First-principles data

B3 BeTe, at 2 GPa; PBE0@PBE; calculated smallest direct gap 5.088 eV [expt.: BeTe (F-43m) at ambient pressure: smallest direct gap 4.2 eV]
SrZnPF (P4/nmm); PBEsol; calculated smallest direct gap 0.801 eV
LiI (P63mc); GW (G₀W₀@PBE); calculated smallest direct gap 6.362 eV [expt.: LiI (P63mc): optical gap 6.12 eV (film, exciton spectrum)]
AlBN2 (P3m1); PBE+D4; calculated smallest direct gap 5.134 eV
GaB2N2P (I-4m2), +1.2% biaxial strain in the (001) plane; LDA; calculated smallest direct gap 0.916 eV
zinc-blende CdTe, -1% equibiaxial strain in (001); PBEsol; calculated smallest direct gap 0.634 eV [expt.: unstrained CdTe (F-43m): band gap 1.44 eV (298 K)]
rock-salt NaCl (Fm-3m), on the lattice of AgCl; LDA; calculated smallest direct gap 5.345 eV [expt.: unstrained NaCl (rocksalt, Fm-3m): band gap 8.4 eV (80 K, direct, Γ15(3/2)-Γ1 interband threshold, optical absorption)]
YScGaN3 (P3m1), -2.25% biaxial strain in the (0001) plane; rVV10; calculated smallest direct gap 1.674 eV
K2NaScF6 (Fm-3m), in the K2NaAlF6 lattice; HSE06; calculated smallest direct gap 9.884 eV
TiSiC2 (R3m), +1.5% equibiaxial strain in (0001); HSEsol; calculated smallest direct gap 2.267 eV
ordered Cd0.5Zn0.5Se (P-4m2), at 6 GPa; GW (G₀W₀@PBE); calculated smallest direct gap 1.876 eV [expt.: Cd0.5Zn0.5Se (alloy, F-43m) at ambient pressure: band gap 2.1 eV (experimental value quoted from Adachi's 2009 compilation)]
zinc-blende InP, at 2 GPa; HSE06; calculated smallest direct gap 1.660 eV [expt.: InP (sphalerite, F-43m) at ambient pressure: band gap 1.35 eV (at Γ)]
wurtzite CdS; HSE06; calculated smallest direct gap 2.285 eV [expt.: band gap 2.53 eV (hexagonal)]
Cs2PbCl6 (Fm-3m), -2.4% biaxial strain in the (001) plane; HSE06; calculated smallest direct gap 2.379 eV
InGaN2 (I-42d); PBEsol; calculated smallest direct gap 0.420 eV [expt.: In0.5Ga0.5N (alloy, wurtzite, P63mc): band gap 1.75 eV (film, 295 K, optical absorption)]
hexagonal GaN, -0.75% equibiaxial strain in (0001); PBE; calculated smallest direct gap 1.978 eV [expt.: unstrained GaN (P63mc): band gap 3.45 eV (298 K, direct)]